compound	space group	theory	result	lab value
LiScS2	P4/mmm	r²SCAN	atomic volume 17.4 Å^3/atom	-
full-Heusler AuBa2Sb	-	r²SCAN	atomic volume 35.3 Å^3/atom	-
lithium potassium molybdate (KLiMoO4)	Cc, no. 9	an optimally tuned hybrid (PBE-based)	optimally tuned α_SR 29.1 %; position variance ⟨r²⟩ − ⟨r⟩² of the tuning Wannier function 3.07 Å²	-
Hf3W2Si3	P63/mcm	GGA-PBE	ΔE_f -0.60 eV/atom	-
Cs5NaS2	I4/mcm	GGA-PBE	magnetic moment per atom 0.00 μ_B/atom	-
Chevrel phase LiMo6Se8	R-3	r²SCAN	atomic volume 20.9 Å^3/atom	-
Fe2OCl4	C2/m, no. 12	HSE06	ΔE_f -1.24 eV/atom	-
HgLi4S3	P4/mmm, no. 123	r²SCAN	crystallographic density D_x 3.12 g/cc; E_compound − E_competing phases 30 meV atom⁻¹; atomization energy per atom 3.12 eV/atom	-
Fe2NaF6	P1, no. 1	r2SCAN+U	crystallographic density D_x 3.68 g/cc; E_compound − E_competing phases 41 meV atom⁻¹	-
Pb4HgS5	P1	r2SCAN+rVV10	ΔE_f -0.57 eV/atom	-
GeI2	P63mc	r2SCAN+D4	atomic volume 36.3 Å^3/atom	GeI2 (P-6m2): volume = 32.94 Å³/atom (diffraction)
Be3FeMn2	R-3m, no. 166	r²SCAN	atomic volume 10.1 Å^3/atom	-
Ir3B2	P63/mmc	r²SCAN	compression modulus 309 GPa	-
CrMnGeO6	Pm, no. 6	r2SCAN+U	compression modulus 245 GPa	-
LuHS2	Cmc21, no. 36	HSE06	computed min. direct gap 3.55 eV	-
VFe4CuO8	C2/m, no. 12	r2SCAN+U	magnetic moment per atom 0.14 μ_B/atom	-
PtHgCs2Cl6	I4/mmm, no. 139	r²SCAN	computed E_g 1.70 eV	-
SiPS	Cmm2	r2SCAN+rVV10	ΔE_f -0.36 eV/atom	-
BC2N	Amm2, no. 38	GGA-PBE	atomic volume 11.3 Å^3/atom	-
ordered Sc0.5Al0.5N	R-3m, no. 166	r2SCANh	magnetic moment per atom 0.00 μ_B/atom	-
Eu3LiN2	R-3m, no. 166	r²SCAN	maximum local magnetic moment 6.52 μ_B; magnetic polarization J 1.79 T; unsigned degree of spin polarisation at E_F 86 %; min(E_non-FM) − E_FM 12 meV per magnetic atom	-
KGdCu2F8	I422	r²SCAN	atomic volume 13.9 Å^3/atom	-
sodium tetrafluoroaluminate (NaAlF4)	Cmcm, no. 63	GGA-PBE	ΔE_f -3.31 eV/atom	-
CoF3	I4/m	r2SCAN+U	ΔE_f -2.12 eV/atom	CoF3 (trigonal, R-3c): formation enthalpy = -779 kJ/mol, or -2.02 eV/atom